Simulation summary

HSE06 run on Ca2Lu3O8Y (Cm, no. 8) (remark: doubtful: it includes the strain energy of another functional's geometry) finished: formation energy referenced to the Cmcm phases of CaLu2O4 and CaY2O4 = 0.352 meV per atom
HSE06 run on Al2CuSe4 (I-42m, no. 121), substitutional arsenic impurity at the selenium site, 1 of 20 replaced (remark: doubtful: this method may have relaxed the cell to another structure than the given one) finished: density of states within about 0.4 eV of the Fermi energy = 0.324 states/eV per atom
MS1 run on La2BiO2 (I4/mmm), Se substituting for O, 1 in 10 finished: density of states within about 0.4 eV of the Fermi energy = 0.185 states/eV per atom
HSEsol run on Li2N2U (P-3m1, no. 164), (11-20) face, 3.4 Å thin film (remark: doubtful) finished: CBM depth below vacuum = 2.18 eV
r2SCAN+SOC run on ZrTiNb2N4 (P3m1), neutral Ti-on-Zr antisite, 32-atom cell, from the pure elements (remark: doubtful: it includes the strain energy of another functional's geometry) finished: ΔEf = -0.05 eV
vdW-DF2 run on Cd3HgS3Se (Cm, no. 8) (remark: doubtful: the gap is so narrow that the bands may be inverted) finished: hole effective mass (harmonic mean over directions) = 0.120 m_0
r²SCAN run on N3Y2Zr (P-3m1, no. 164) finished: volume = 13.6 Å3/atom
HSE06 run on In2Pd (I4/mcm, no. 140), (100) face, 6.5 Å thin film finished: theoretical bandgap = 0.00 eV
HSE06 run on LaMn2NSi (Cmcm, no. 63) (remark: not the ground state) finished: density of states within about 0.2 eV of the Fermi energy = 0.289 states/eV per atom, spin polarisation in the vicinity of the Fermi level = 10.20 %, largest atomic spin magnetic moment = 3.023 μB
MS-PBEl run on AsP2Rb2 (Fmmm, no. 69), neutral arsenic on the phosphorus site, pure-element reservoirs, 50-atom supercell (remark: doubtful: it includes the strain energy of another functional's geometry) finished: ΔEf = 0.10 eV
CAM-B3LYP run on CaO5V2 (P2_1/m, no. 11) (remark: doubtful) finished: theoretical largest gap near EF = 6.869 eV
r²SCAN run on Ag4S3Se2Te (C2/m, no. 12) finished: ρ_calc = 6.640 g/cm3, avg. NN distance rNN = 2.661 Å, lattice parameter a = 12.27 Å, lattice constant b = 5.393 Å, lattice parameter c = 8.681 Å, lattice angle β of the conventional cell = 134.9 degrees
HSE06 run on perovskite O3VY (Pnma, no. 62) finished: volume = 11.2 Å3/atom [observed: volume 11.14 Å³/atom (diffraction)]
PBEsol run on Fe8Si (I4/mmm, no. 139), (101) face, 12.5 Å thin film finished: workfunction = 4.33 eV
HISS run on MgAgCl3 (R-3), (11-20) surface, 6.5 Å film (remark: doubtful: it includes the strain energy of another functional's geometry) finished: specific surface energy = 0.21 J/m²
PBEsol run on Zn4S3Te (R3m), (11-20) surface, 5.9 Å film finished: CBM depth below vacuum = 3.72 eV